compound	symmetry	case	method	remark	theoretical Eg (direct) [eV]	experiment
ordered Ba0.25Ca0.75O	Cmmm, #65	at the lattice parameters of BaSr3O4	DD-r2SCANH	-	5.537	-
boron monoselenide	R3m, #160	at the lattice parameters of BS	DD-r2SCANH	-	4.815	-
Mg6TeS4Se	Cm, #8	-	AK13	-	5.450	-
calcium pyrovanadate	P-1, #2	+3% strain along [010], no Poisson relaxation	HSE06	-	4.537	unstrained Ca2V2O7 (P-1): band gap 2.67 eV (powder, UV-visible absorption edge)
GaAl2N3	P3m1, #156	-3% strain along [0001], no Poisson relaxation	LDA	-	3.422	GaAl2N3 (alloy, P63mc): band gap 4.87 eV (film, optical transmittance and reflectance)
AgAlS2	C2/c	-	HSE06	doubtful: it relaxed to a cell whose proportions differ from the given one's by over 8%	3.425	AgAlS2 (chalcopyrite, I-42d): band gap 3.13 eV
barium aluminum tantalate	Fm-3m, #225	-	DD-PBE0	-	5.508	-
YAgS2	C2, #5	at the lattice parameters of ScAgS2	HSE06	-	2.538	-
wurtzite BAs	P63mc	-	HSE06	-	3.020	BAs (F-43m): smallest direct gap 4.12 eV (298 K, ellipsometry)
wolframite-type magnesium tungstate	P2/c, #13	-	r2SCAN+D3(BJ)	-	3.892	band gap 4.06 eV (wolframite, monoclinic)
TlInSeCl6	I-4	-	DD-RSH-CAM	-	3.807	-
SiC	P42/mnm	-	evGW0@r2SCAN	-	4.023	SiC (cubic, F-43m): smallest direct gap 6.0 eV (300 K)